Calculated properties

HSEsol predicts that chlorine on the oxygen site (site 2 of 2) in a sheet of MoO2Br2 (12.5% Cl) has an ionisation energy of 6.78 eV.
LDA predicts that selenium on the bromine site in a sheet of AuBr (1 in 18) has a WF of 5.11 eV.
PBE gives HfZr3O8 [P1] a CBM effective mass of 1.96 m_e.
LDA predicts that the Ga2GeSiO7 (010) surface [Cm, #8] (12.2 Å film) (remark: doubtful: it includes the strain energy of another functional's geometry) has a surface energy per unit area of 1.84 J/m2.
SevenNet-l3i5 (machine-learned potential) predicts that TiC2O6 [C222, #21] has a maximum zone-centre vibrational frequency of the computational cell of 1261 cm^-1.
PBE gives the (001) surface of MnP-type IrSi [Pnma] (9.4 Å film) an electronic DOS in a window of about ±0.2 eV centered on the Fermi energy of 0.539 states/eV per atom.
r2SCAN gives the TlAuSe2 (100) surface [I-4m2, #119] (5.5 Å film) (remark: doubtful: the cells may differ in a second way, such as a distortion that only some of them made, so their differences needn't come from the stated change) a surface energy per unit area of 0.14 J/m2.
revPBE predicts that boron on the sulfur site in Bi2Pt3S2 [I213, #199] (1 in 8) (remark: doubtful: it includes the strain energy of another functional's geometry) has an energy of substitution of 2.00 eV.
r2SCAN gives a sheet of NbS2Cl2 [C2/m, #12] (1 layer) (remark: doubtful: it includes the strain energy of another functional's geometry) an enthalpy of formation of -1.25 eV atom⁻¹.
PBEsol predicts that ZnCd3Te2Se2 [Cmm2, #35] has an enthalpy of formation of -0.47 eV atom⁻¹.
PBE+D3(BJ) gives Sn3PbO4 [I4mm] a mean atomic volume of 18.2 Å3/atom.
PBEsol+D3(BJ) gives SnMg4SiO8 [F-43m, #216] a theoretical energy gap of 3.18 eV.
LDA gives Al2Ga4P2As3Sb [Cm] a CBM effective mass of 0.09 m_e.
r2SCAN gives Ti2BC [P21/m, #11] a theoretical energy gap of 0.00 eV.
SevenNet-0 (machine-learned potential) predicts that PbCa2O4 [Pbam, #55] has a mean atomic volume of 14.3 Å3/atom. In the lab, PbCa2O4 (Pbam) shows a volume of 13.73 Å³/atom (diffraction).
PBEsol predicts that the AlZnV2 (110) surface [P4/mmm, #123] (3.7 Å film) (remark: doubtful) has an electronic DOS in a window of about ±0.2 eV centered on the Fermi energy of 0.633 states/eV per atom.
LDA predicts that the GeO2 (001) surface [Pa-3, #205] (4.8 Å film) has a theoretical smallest valence-to-conduction band gap at the same k-point of 1.040 eV. As measured, bulk GeO2 (rutile, P42/mnm) has a band gap of 4.68 eV.
AM05 gives wurtzite CdS (under +0.75% of biaxial strain in the (0001) plane) a theoretical max. energy gap near E_F of 1.080 eV and a theoretical E_gap (HOMO-LUMO) of 1.080 eV. Experimentally, unstrained CdS (P63mc) has a band gap of 2.4 eV (bulk).
revPBE gives a sheet of SnZrS2Te2 (remark: doubtful) a WF of 5.03 eV.
PET-OMAD-S (machine-learned potential) gives PdPtSi2 [Pmc21, #26] an incompressibility of 172 GPa.
PET-OMat-S (machine-learned potential) predicts that a neutral tungsten vacancy defect in MoWTe4 [P-6m2, #187] (24-atom cell, from the pure elements) (remark: doubtful: it includes the strain energy of another functional's geometry) has a defect formation enthalpy ΔH_f of 2.04 eV.
PBE0@PBE predicts that the AlGa3As4 (11-20) surface [P3m1, #156] (6.1 Å film) has an ionisation energy of 6.10 eV.
r2SCAN predicts that MoW [Imma, #74] has an electronic DOS in a window of about ±0.2 eV centered on the Fermi energy of 0.472 states/eV per atom and a mean Fermi speed of 7.578 10⁵ m/s.
WC gives Ge3Si3N8 [C2, #5] a theoretical max. energy gap near E_F of 2.668 eV and a theoretical E_gap (HOMO-LUMO) of 2.668 eV.
LDA gives sulfur on the chlorine site (site 1 of 2) in alpha-MoCl3 (1 in 24) a theoretical E_gap (HOMO-LUMO) of 0.185 eV.
PBE predicts that the Ta4ZrC5 (010) surface [Immm, #71] (4.5 Å film) has an electronic DOS in a window of about ±0.2 eV centered on the Fermi energy of 0.412 states/eV per atom.
PBE+D4 predicts that the Zn3S2Se (100) surface [Imm2, #44] (5.8 Å film) (remark: doubtful: it includes the strain energy of another functional's geometry) has a surface energy per unit area of 0.64 J/m2.
rSCAN gives In3Sc3YN7 [R3m, #160] a theoretical max. energy gap near E_F of 1.176 eV and a theoretical E_gap (HOMO-LUMO) of 1.176 eV.
PBE gives Ga4AsP3 [P-43m, #215] a longitudinal sound speed in the polycrystalline material of 5.635 km/s, a shear sound speed (polycrystalline) of 3.353 km/s and a Debye temperature (elastic) of 397.3 K.
PET-OMat-S (machine-learned potential) gives Al2Ga3Sb5 [R3m, #160] an enthalpy of formation of -0.14 eV atom⁻¹.
LDA predicts that SnLiNa2 [P63/mmc, #194] (remark: doubtful: it includes the strain energy of another functional's geometry) has an enthalpy of formation of -0.19 eV atom⁻¹.
PBEsol gives a neutral arsenic vacancy defect in AlAs (32-atom cell, As-rich) a defect formation enthalpy ΔH_f of 4.08 eV.